DFT results

1. orthorhombic AgCu2Ti (space group #25), at the lattice parameters of CoAgCu2: HSE03 (remark: doubtful) electronic density of states near the Fermi level (within about 0.2 eV) 0.372 states/eV per atom
2. tetragonal Ni2B (dinickel boride) (space group #140): TPSS electronic density of states near the Fermi level (within about 0.2 eV) 0.604 states/eV per atom
3. MnAu3Mg (space group P21/m): DFT (PBEsol) electronic density of states near the Fermi level (within about 0.2 eV) 0.386 states/eV per atom, electron spin polarization in an energy window around EF -20.54 %, largest atomic spin magnetic moment 3.858 μB
4. monoclinic P5Sn4 (space group #12): HSE06 hybrid DFT electronic density of states near the Fermi level (within about 0.2 eV) 0.323 states/eV per atom
5. tetragonal Cu2DySi2 (space group #139), +2% [001] uniaxial strain: DFT (PBEsol) (remark: doubtful: the run may have ended in a false, metastable or unconverged electronic or spin state) electronic density of states near the Fermi level (within about 0.2 eV) 1.865 states/eV per atom, electron spin polarization in an energy window around EF -86.36 %, largest atomic spin magnetic moment 4.671 μB, E_strained − E_unstrained 17.25 meV atom⁻¹ [observed: unstrained Cu2DySi2 (I4/mmm): ordered moment = 8.2 μB (for Dy, neutron powder diffraction)]
6. orthorhombic As2TiW (space group #26): WC electronic density of states near the Fermi level (within about 0.2 eV) 0.392 states/eV per atom
7. tetragonal CaGaPt2Zn (space group #129): AM05 electronic density of states near the Fermi level (within about 0.2 eV) 0.366 states/eV per atom
8. tetragonal ordered LaP0.2Sb0.8 (space group #139), (001) biaxial strain, ε = +3.6%: r2SCAN meta-GGA electronic density of states near the Fermi level (within about 0.2 eV) 0.060 states/eV per atom, E_strained − E_unstrained 35.11 meV atom⁻¹, half-trace of the in-plane stress tensor (compression negative) 4.221 GPa
9. monoclinic Co2Ni3Pt2 (space group #12), +1.6% [010] uniaxial strain: HSE06 hybrid DFT (remark: doubtful: it relaxed to a cell whose proportions differ from the given one's by over 8%) electronic density of states near the Fermi level (within about 0.2 eV) 0.279 states/eV per atom, electron spin polarization in an energy window around EF -19.24 %, largest atomic spin magnetic moment 2.362 μB, E_strained − E_unstrained 1.207 meV atom⁻¹, stress along the uniaxial loading direction (positive for tension) 2.209 GPa
10. trigonal Fe2Si (diiron silicide) (space group #164), +1.6% [0001] uniaxial strain: HSE12 electronic density of states near the Fermi level (within about 0.2 eV) 0.286 states/eV per atom, electron spin polarization in an energy window around EF -29.29 %, largest atomic spin magnetic moment 3.058 μB
11. monoclinic Al2S3Se3Zr2 (space group #6), at the lattice parameters of Sc2Zr2Se3S3: DFT (PBEsol) electronic density of states near the Fermi level (within about 0.2 eV) 0.394 states/eV per atom, polycrystalline shear modulus in the Voigt-Reuss-Hill approximation 27.62 GPa, Hill Young's modulus EH 61.20 GPa, νH 0.108, polycrystalline longitudinal elastic wave velocity vl 3.834 km/s, transverse sound velocity vt of the polycrystalline aggregate 2.542 km/s
12. rhombohedral C3HfSiTa2 (space group #160): r2SCAN meta-GGA electronic density of states near the Fermi level (within about 0.2 eV) 0.304 states/eV per atom
13. monoclinic CoGe2 (cobalt digermanide) (space group #12), ε_biax = +3% in the (001) plane, all other strains zero: HISS electronic density of states near the Fermi level (within about 0.2 eV) 0.352 states/eV per atom
14. monoclinic CuLa2Ni (space group #11): r2SCAN meta-GGA electronic density of states near the Fermi level (within about 0.2 eV) 0.886 states/eV per atom
15. orthorhombic Ge2MoSi2Ti (space group #22): r2SCAN+SOC electronic density of states near the Fermi level (within about 0.2 eV) 0.334 states/eV per atom
16. cubic CoIr (space group #221), at the lattice parameters of IrAl: r2SCAN meta-GGA electronic density of states near the Fermi level (within about 0.2 eV) 0.616 states/eV per atom, ⟨vF⟩ 5.613 10⁵ m/s, electron spin polarization in an energy window around EF -62.23 %, polycrystalline shear modulus in the Voigt-Reuss-Hill approximation 93.15 GPa, Hill Young's modulus EH 246.4 GPa, elastic tensor component C11 286.4 GPa
17. monoclinic ReS6V2 (space group #8), -0.75% [010] uniaxial strain: HSE06+D3(BJ) electronic density of states near the Fermi level (within about 0.2 eV) 0.320 states/eV per atom
18. Sr2HfIrO6 (space group C2/m), at 10 GPa: r2SCAN meta-GGA electronic density of states near the Fermi level (within about 0.2 eV) 0.335 states/eV per atom, electron spin polarization in an energy window around EF -88.98 %, largest atomic spin magnetic moment 0.621 μB
19. orthorhombic In3Pd (space group #59): r2SCAN meta-GGA (remark: doubtful: the k-mesh, or the interpolation on it, may be too coarse) electronic density of states near the Fermi level (within about 0.2 eV) 0.368 states/eV per atom
20. cubic CuPd2Sn (space group #225): r2SCAN+rVV10 electronic density of states near the Fermi level (within about 0.2 eV) 0.363 states/eV per atom, ⟨vF⟩ 9.722 10⁵ m/s
21. monoclinic CuSb (space group #11), at 2 GPa: optB88-vdW electronic density of states near the Fermi level (within about 0.2 eV) 0.406 states/eV per atom, ⟨vF⟩ 9.679 10⁵ m/s
22. Fe5Co2Ni (space group R3m), +1.2% biaxial strain in the (0001) plane: DFT (PBEsol) electronic density of states near the Fermi level (within about 0.2 eV) 1.069 states/eV per atom, electron spin polarization in an energy window around EF -62.12 %, largest atomic spin magnetic moment 2.652 μB, E_strained − E_unstrained 4.522 meV atom⁻¹, half-trace of the in-plane stress tensor (compression negative) 5.285 GPa
23. tetragonal Ir2Si2Sr (space group #139), -3% [100] uniaxial strain: TASK electronic density of states near the Fermi level (within about 0.2 eV) 0.231 states/eV per atom
24. rhombohedral Ag3Rh2 (space group #166), at 4 GPa: DFT (PBEsol) electronic density of states near the Fermi level (within about 0.2 eV) 0.888 states/eV per atom